{"compound": "ScAlN2", "space_group": "P2/m", "method": "PET-OMAD-S (machine-learned potential)", "G_H [GPa]": 155.4, "aggregate Young's modulus Y (VRH) [GPa]": 377.4, "Poisson's ratio (Voigt–Reuss–Hill average)": 0.214, "polycrystalline P-wave velocity [km s⁻¹]": 10.04, "polycrystalline shear wave velocity [km s⁻¹]": 6.055, "Debye temperature derived from elastic moduli [K]": 931.8}
{"compound": "BaAgI2Br", "space_group": "C2", "method": "PBEsol", "directionally averaged hole effective mass (harmonic mean) [m0]": 0.707, "G_H [GPa]": 7.18, "aggregate Young's modulus Y (VRH) [GPa]": 19.35, "ω_max(Γ) of the simulation cell [1/cm]": 146.6, "energy of mixing ΔE_mix (reference states: BaAgI3 and BaAgBr3, both in space group C2/m) [meV per atom]": 11.77, "Poisson's ratio (Voigt–Reuss–Hill average)": 0.348}
{"compound": "ZnCd2Se3", "space_group": "P3m1", "method": "PET-OMAD-S (machine-learned potential)", "volume per atom [Å³ per atom]": 26.2}
{"compound": "BaCd2PtSi", "space_group": "I4mm", "method": "PBEsol", "electrical resistivity at 300 K [micro-ohm cm]": 23.1}
{"compound": "Sc2InAlGaN5", "space_group": "Cm", "method": "PBEsol", "bulk elastic modulus [GPa]": 203}
{"compound": "MgNb2O2F8", "space_group": "C2/m", "method": "HSE06+D3(BJ)", "calculated band gap E_g [eV]": 6.56}
{"compound": "ferroelectric LiTaO3", "space_group": "R3c", "system": "+1.6% biaxial strain in the (10-10) plane, other dimensions held", "method": "TASK", "calculated band gap E_g [eV]": 4.82, "observed": "unstrained LiTaO3 (R3c): band gap 4.7 eV"}
{"compound": "NbMo4Si", "space_group": "Amm2", "system": "+1% uniaxial strain parallel to [001]", "method": "r²SCAN+SOC", "DOS near E_F (about ±0.2 eV) [states/eV per atom]": 0.783, "strain-induced change in total energy [meV per atom]": 1.087, "uniaxial normal stress (compression negative) [GPa]": 2.291}
{"compound": "Zr4CN", "space_group": "Cmmm", "system": "-1% isotropic strain within the (010) plane", "method": "TPSS", "volume per atom [Å³ per atom]": 16.4}
{"compound": "ordered ZrS1.5Te0.5", "space_group": "P3m1", "method": "HSE06", "remark": "doubtful: it includes the strain energy of another functional's geometry", "ΔH_f [eV/atom]": -1.56}
{"compound": "Sn2CrMoS8", "space_group": "P3m1", "method": "r²SCAN+rVV10", "remark": "not the ground state", "total magnetic moment per atom [Bohr magnetons per atom]": 0.17}
{"compound": "RbSrCaO6I", "space_group": "R3", "system": "at 5 GPa", "method": "PBEsol", "minimum optical phonon frequency ω_min at the Γ point (imaginary modes negative) [1/cm]": 97.98, "one-third of the trace of the high-frequency dielectric tensor": 3.362, "directionally averaged long-wavelength refractive index": 1.833, "double refraction (n_e − n_o)": 0.014}
{"compound": "NaBC", "space_group": "P6_3/mmc", "method": "WC", "ΔH_f [eV/atom]": -0.04}
{"compound": "MgGeZn2S4", "space_group": "Pmm2", "method": "TASK", "directionally averaged hole effective mass (harmonic mean) [m0]": 0.853}
{"compound": "Zn4SSe2Te", "space_group": "I-42m", "method": "PET-OMAD-S (machine-learned potential)", "bulk elastic modulus [GPa]": 61}
{"compound": "InGaZnO4", "space_group": "R3m", "system": "+1.5% shear strain between [0001] and [11-20]", "method": "GW (G0W0 from r²SCAN)", "calculated E_g (direct) [eV]": 3.105, "observed": "unstrained InGaZnO4 (R-3m): band gap 3.27 eV (powder, optical gap)"}
{"compound": "ScAgSeTe", "space_group": "R-3m", "method": "PBEsol", "volume per atom [Å³ per atom]": 23.8}
{"compound": "D03 Fe3Ge", "system": "-2.4% uniaxial strain parallel to [111]", "method": "PBEsol+DMFT", "calculated band gap E_g [eV]": 0.00}
{"compound": "TeSe3O8", "space_group": "C2", "method": "r2SCAN", "remark": "doubtful", "effective mass of electrons [m0]": 1.97}
{"compound": "ordered AgCl0.75Br0.25", "space_group": "Pm-3m", "method": "vdW-DF-cx", "calculated band gap E_g [eV]": 0.84}
{"compound": "K3Ca2F7", "space_group": "I4/mmm", "method": "MS0", "remark": "doubtful", "directionally averaged hole effective mass (harmonic mean) [m0]": 6.922}
{"compound": "RhCu2In", "space_group": "P4/mmm", "method": "HSE06", "bulk elastic modulus [GPa]": 145}
{"compound": "Sc4N3", "space_group": "Pm-3m", "method": "optB88-vdW", "ΔH_f [eV/atom]": -1.83}
{"compound": "Cd3HgSe2STe", "space_group": "Cm", "method": "HSE06", "volume per atom [Å³ per atom]": 29.7}